Computed values

CaLa2FeO6 [R-3, rhombohedral]; GGA-PBEsol; largest local spin magnetic moment μ_spin: 1.718 Bohr magnetons
chromium(III) selenide [R-3, rhombohedral], under uniaxial strain of +1.5% in the [0001] direction; HSE; largest local spin magnetic moment μ_spin: 3.060 Bohr magnetons [experimental value: unstrained Cr2Se3 (R-3): ordered moment 2.6 μB (for Cr, 6.5 K, quoted from the magnetic structure study of Adachi et al.)]
Ba2NiSn2O7 [P1, triclinic]; PBE+U; largest local spin magnetic moment μ_spin: 1.800 Bohr magnetons
nickel bromide [P-3m1, trigonal], initially octahedrally coordinated, 1T; LDA; largest local spin magnetic moment μ_spin: 1.343 Bohr magnetons [experimental value: NiBr2 (R-3m): ordered moment 2 μB (for Ni)]
cubic CaRuO3 [Pm-3m], on the lattice of SrRuO3; GGA-PBEsol (remark: doubtful); largest local spin magnetic moment μ_spin: 1.198 Bohr magnetons
Ce2NAs [P3m1]; r²SCAN; largest local spin magnetic moment μ_spin: 0.877 Bohr magnetons
Mn3SeO6 [R3, rhombohedral]; RPBE; largest local spin magnetic moment μ_spin: 3.824 Bohr magnetons
GdAuAgIn4 [Pnma, orthorhombic]; PBE+U; largest local spin magnetic moment μ_spin: 6.960 Bohr magnetons
MnCr2S4 [C2/m]; revTPSS; largest local spin magnetic moment μ_spin: 3.857 Bohr magnetons [experimental value: MnCr2S4 (Fd-3m): ordered moment 4.7 μB (powder, for Mn, 4.2 K, neutron diffraction)]
Ge2FeVO6 [C2/c, monoclinic]; PBE+U; largest local spin magnetic moment μ_spin: 3.740 Bohr magnetons
thiospinel iron indium sulfide, magnetic ordering: ferromagnetic; HSE03; largest local spin magnetic moment μ_spin: 3.388 Bohr magnetons
Sb2TaVO8 [P-1, triclinic]; PBE+U; largest local spin magnetic moment μ_spin: 0.000 Bohr magnetons